Simulation summary

* AlB2N2P (space group No. 119), 5 GPa: r2SCAN meta-GGA (remark: without LO-TO splitting) highest Γ-point phonon frequency 976 cm-1
* OSc3Zn (space group No. 221): HSE06 hybrid DFT (remark: without LO-TO splitting) highest Γ-point phonon frequency 495 cm-1
* C3Lu2N6 (space group No. 167), ε_[1-100] = +0.8%, uniaxial: DFT (PBEsol) (remark: without LO-TO splitting) highest Γ-point phonon frequency 2244 cm-1; vs lab value: unstrained C3Lu2N6 (R-3c): highest zone-centre phonon = 2080 cm⁻¹ (infrared)
* L10 FeNi (space group No. 123), strained +1.2% in shear between [001] and [100]: DFT (PBEsol) (remark: without LO-TO splitting) highest Γ-point phonon frequency 299 cm-1
* C3HfSi2 (space group No. 25): DFT (PBEsol) (remark: without LO-TO splitting) highest Γ-point phonon frequency 811 cm-1
* Ge2SSe3 (space group No. 2): rVV10 (remark: without LO-TO splitting) highest Γ-point phonon frequency 288 cm-1
* AuIrPtTi (space group No. 47), in the TiIrPtNi lattice: r2SCAN meta-GGA (remark: without LO-TO splitting) highest Γ-point phonon frequency 271 cm-1
* ZnAlBO4 (space group I-4), -0.8% biaxial strain in the (001) plane: r2SCAN meta-GGA (remark: without LO-TO splitting) highest Γ-point phonon frequency 937 cm-1
* CdAlSiN3 (space group P21): HSE06 hybrid DFT (remark: without LO-TO splitting) highest Γ-point phonon frequency 917 cm-1
* 2H-molybdenum(IV) telluride: rev-vdW-DF2 (remark: without LO-TO splitting) highest Γ-point phonon frequency 284 cm-1; vs lab value: highest zone-centre phonon = 290 cm⁻¹ (micro-Raman)
* 9R-barium ruthenium trioxide (space group No. 166), strained +3.6% in shear between [1-100] and [11-20]: PET-OMat-S (machine-learned potential) (remark: without LO-TO splitting) highest Γ-point phonon frequency 603 cm-1; vs lab value: unstrained BaRuO3 (9-layer polytype, R-3m): highest zone-centre phonon = 625 cm⁻¹ (single crystal, 300 K, Raman scattering)
* ScIn2GaN4 (space group C2/m): r2SCAN meta-GGA (remark: without LO-TO splitting) highest Γ-point phonon frequency 619 cm-1
* SiP (space group C2/m), +1.5% uniaxial strain along [010]: r2SCAN+D3(BJ) (remark: without LO-TO splitting) highest Γ-point phonon frequency 553 cm-1; vs lab value: unstrained SiP (Cmc21): highest zone-centre phonon = 554 cm⁻¹ (polarised Raman)
* Ni4PbSc (space group No. 65), in the ScNi4Ga lattice: HSE06 hybrid DFT (remark: without LO-TO splitting) highest Γ-point phonon frequency 428 cm-1
* Pd2Ta (space group No. 71), -0.75% (100) biaxial strain: r2SCAN meta-GGA (remark: without LO-TO splitting) highest Γ-point phonon frequency 211 cm-1
* AuBiCsNa (space group No. 40): PET-OMAD-S (machine-learned potential) (remark: without LO-TO splitting) highest Γ-point phonon frequency 174 cm-1